Within PBEsol, the (110) surface of rock-salt ScBi [Fm-3m] (12.6 Å film) is found to have an electronic density of states near the Fermi level (within about 0.2 eV) of 0.336 states/eV per atom.
Within MACE-MPA-0 (machine-learned potential), monoclinic PdPtSi2 [P2_1/m] is found to have a polycrystalline shear modulus in the Voigt-Reuss-Hill approximation of 65.69 GPa, a VRH Young's modulus of 173.9 GPa, a polycrystalline Poisson's ratio ν (Hill average) of 0.323, a polycrystalline longitudinal sound velocity of 5.037 km/s, a S-wave velocity of the polycrystalline material of 2.574 km/s and a Debye temperature from elastic constants of 348.3 K.
Within r2SCAN, SnSiC2 [P-4m2] is found to have a density ρ of 5.478 g/cm3, a ⟨dNN⟩ of 1.985 angstrom, an average distance d_avg from Sn to the 4 nearest atoms of 2.149 angstrom and an average distance d_avg from Si to the 4 nearest atoms of 1.930 angstrom.
A neutral zinc antisite on the lithium site in tetragonal ZnLi2OSe [P4/mmm] (40-atom simulation cell, with respect to the elemental phases) was studied in PBE, where its energy of formation equals 2.04 eV.
Ga5AlAs5Sb [P3m1] was studied in PBEsol, where its E_f equals -0.27 eV per atom.
Li substituting for Ag in rock-salt AgCl [Fm-3m] (1 in 16) was studied in PBEsol, where its substitutional energy equals -2.79 eV.
Substitutional arsenic on the sulfur site (site 2 of 4) in trigonal SnZrS4 [P-3m1] (site fraction 1/24) was studied in PBE+D3(BJ), where its substitutional energy equals 2.13 eV.
Substitutional aluminum on the hafnium site in tetragonal HfS2 [I-42d] (25% Al-doped) was studied in PBE, where its net spin magnetisation per cell equals 1 Bohr magnetons and its highest spin magnetic moment among all atomic sites equals 0.237 Bohr magnetons.
Substitutional antimony on the selenium site in rhombohedral ordered W0.5Mo0.5S1.5Se0.5 [R3m] ((0001) biaxial strain ε∥ = -1.5% (ordered-cell indexing), 1 of 4 sublattice sites) was studied in rSCAN (remark: doubtful: it includes the strain energy of another functional's geometry), where its substitutional energy equals 2.36 eV.
Within PBE, monoclinic ordered Cs0.5K1.5AgBi [Pm] is found to have a volume per atom of 39.5 Å³ per atom.
spherocobaltite (CoCO3) was studied in LDA (remark: not the ground state), where its highest spin magnetic moment among all atomic sites equals 2.522 Bohr magnetons.
Within BLYP, the tetragonal Mn2B (1 0 1) surface [I4/mcm] (slab thickness = 8.0 Å) (remark: doubtful) is found to have a WF of 3.93 eV.
the delta-HfN (0 0 1) surface (slab thickness = 6.8 Å) was studied in PBE, where its ⟨dNN⟩ equals 2.208 angstrom, its vertical distance between the film's topmost and bottommost nuclei equals 4.716 angstrom and its minimum interatomic distance equals 2.141 angstrom.
Within PBE, the orthorhombic NiCo2Fe3 (0 1 0) surface [Cmmm] (slab thickness = 11.7 Å) is found to have a ⟨dNN⟩ of 2.431 angstrom, a vertical distance between the film's topmost and bottommost nuclei of 9.898 angstrom and a minimum interatomic distance of 2.360 angstrom.
A 2D sheet of monoclinic SnTiSe4 [P2/m] (thickness 1 layer) was studied in PET-MAD-S 1.6 (machine-learned potential) (remark: doubtful: it includes the strain energy of another functional's geometry), where its cleaving energy equals 0.06 J/m^2.
monoclinic Hf4Zr2C5N [C2] was studied in PBEsol (remark: doubtful: it includes the strain energy of another functional's geometry), where its E_f equals -1.25 eV per atom.
triclinic PtPdSe2S2 [P-1] was studied in PBE (remark: doubtful: it includes the strain energy of another functional's geometry), where its E_f equals -0.25 eV per atom.
Within LDA, a 2D sheet of orthorhombic SnSe [Pnma] (2 monolayers) is found to have a calculated lowest direct bandgap of 0.875 eV. Experimentally, bulk SnSe (orthorhombic (GeS-type, Pnma)) has a smallest direct gap of 1.07 eV (single crystal, 20 K, photoreflectance).
cubic ordered CdTe0.25S0.75 [P-43m] was studied in PBE, where its average electron effective mass equals 0.09 mₑ.
monoclinic Mo3S4SeTe [Cm] was studied in r2SCAN+rVV10, where its hole effective mass (harmonic mean over directions) equals 0.908 mₑ.
Within HSE06@PBE, the (11-20) surface of MgHgTe2 [R3m] (4.6 Å film) is found to have a calculated lowest direct bandgap of 2.637 eV.
Within HSE06, a sheet of InSbTe3 (remark: doubtful: the step to a band edge, which was taken from another method's bands, may not hold here) is found to have a calculated energy band gap of 0.00 eV.
Within SevenNet-l3i5+D3(BJ) (machine-learned potential), a neutral indium-site vacancy (site 2 of 2) in monoclinic Al2InN3 [Cm] (36-atom simulation cell, with respect to the elemental phases) is found to have an energy of formation of 6.40 eV.
Within HSE06, a (11-20)-oriented film of Ga2NAs (with a thickness of about 7 Å, orientation given in the ordered crystal's own axes) (remark: doubtful: this k-mesh is coarse for a metal) is found to have a valence band maximum below the vacuum level of 5.33 eV.